compound & space group & measured & method & V/N [Å3/atom] \\
\hline
disodium oxide & Pn-3m, #224 & Na2O (Fm-3m): volume = 14.25 Å³/atom (diffraction) & DFT-r2SCAN & 20.7 \\